DFT results

Task: estimate the DFT-r2SCAN result for 1T-ZrS2.
Answer: ΔH_f -1.80 eV/atom
Experimentally, it has a formation enthalpy of -1.995 eV/atom (hexagonal, 298 K).

Q: What does DFT (LDA) give for EuWO4 (space group I41/a)?
A: The theoretical energy gap is 0.26 eV.

Q: What does HSEsol give for filled skutterudite LaOs4Sb12?
A: The ΔH_f is -0.33 eV/atom.

Q: What does r²SCANh give for cubic ZrTe3O8 (space group Ia-3)?
A: The optical permittivity ε_opt is 4.10.

Task: estimate the revPBE result for MoI2 (space group Cmce) (remark: it relaxed far from the starting structure).
Answer: ΔH_f -0.39 eV/atom
Experimentally, it has a formation enthalpy of -105 kJ/mol.

Task: estimate the SCAN result for NaTl-type LiIn.
Answer: longitudinal wave velocity v_l 3.61 km/s, shear sound velocity 2.09 km/s and T_D 246 K

Q: What does revTPSS give for cubic ZrB12 (zirconium boride) (space group Fm-3m)?
A: The ΔH_f is -0.24 eV/atom.

Task: estimate the r²SCAN-L result for NdN (space group Fm-3m).
Answer: cell length a 5.153 Å
In the lab, it shows a = 5.14 Å (NaCl type, structure type probable).

Q: What does B3LYP give for Mg2Si (space group Fm-3m)?
A: The theoretical energy gap is 1.27 eV.
In experiments on it, the band gap is 0.77 eV (cubic).

Q: What does vdW-DF3-opt2 give for Fe2As (space group P4/nmm)?
A: The cell length a is 3.591 Å and the lattice parameter c is 5.809 Å.
As measured, it has a = 3.63, c = 5.97 Å (Cu2Sb type).

Task: estimate the optB88-vdW result for spinel CdFe2O4.
Answer: theoretical energy gap 0.42 eV
In the lab, it shows a band gap of 2.3 eV.

Task: estimate the AM05 result for monoclinic LiN3 (lithium nitride) (space group C2/m).
Answer: isotropic shear modulus 11.0 GPa, orientation-averaged Young's modulus 29.5 GPa, effective isotropic Poisson ratio 0.338, elastic modulus C11 54.7 GPa, elastic modulus C12 17.1 GPa and elastic modulus C13 10.1 GPa

Q: What does DFT-PBE give for rhombohedral perovskite CsGeBr3?
A: The ΔH_f is -1.14 eV/atom.

Task: estimate the optB86b-vdW result for hexagonal SrIn2As2 (strontium indium arsenide) (space group P6_3/mmc).
Answer: bulk modulus B 47 GPa

Task: estimate the PET-OMATPES (a learned potential that was trained on r²SCAN), at its own relaxed structure and not DFT's result for Rh2FeSn (space group I4/mmm).
Answer: ΔH_f -0.37 eV/atom

Q: What does RPBE give for double perovskite Ba2YbTaO6?
A: The cell length a is 8.549 Å.
As measured, it has a = 8.39 Å (diffraction).

Q: What does DFT-HSE06 give for rhombohedral SbAs (space group R3m) (structure relaxed with r2SCAN+rVV10)?
A: The theoretical energy gap is 0.00 eV.
In the lab, it shows a band gap of 0 eV (metallic, no gap).

Q: What does BLYP give for pyrochlore Y2Ti2O7 (space group Fd-3m) (remark: the highest of several)?
A: The longitudinal optical phonon frequency at the Γ point is 681 cm⁻¹.

Q: What does DFT-PBEsol give for crocoite (PbCrO4)?
A: The ΔH_f is -1.70 eV/atom.
As measured, it has a formation enthalpy of -930.9 kJ/mol (298.15 K).

Task: estimate the vdW-DF-cx result for rutile (TiO2).
Answer: ΔH_f -3.17 eV/atom
In experiments on it, the formation enthalpy is -943.9 kJ/mol (298 K, CODATA review of thermochemical data).

Q: What does QSGW give for defect chalcopyrite HgGa2S4 (space group I-4) (on the r2SCAN structure)?
A: The theoretical smallest direct band-gap energy E_g,dir is 3.44 eV.
In the lab, it shows a smallest direct gap of 2.84 eV (thiogallate, 300 K, optical).

Q: What does revPBE+D3 give for Be4B (space group P4/nmm)?
A: The ΔH_f is 0.00 eV/atom.
In the lab, Be4B (P4/nmm) shows a formation enthalpy of -18.8 kcal/mol (298 K).

Task: estimate the DFT (LDA) result for chalcopyrite ZnSiAs2 (space group I-42d).
Answer: ΔH_f -0.18 eV/atom
In experiments on it, the formation enthalpy is -92.9 kJ/mol.

Task: estimate the DFT-HSE06 result for Tl2O3 (space group Ia-3).
Answer: theoretical energy gap 0.28 eV
Experiment gives Tl2O3 (Ia-3) a band gap of 1.4 eV.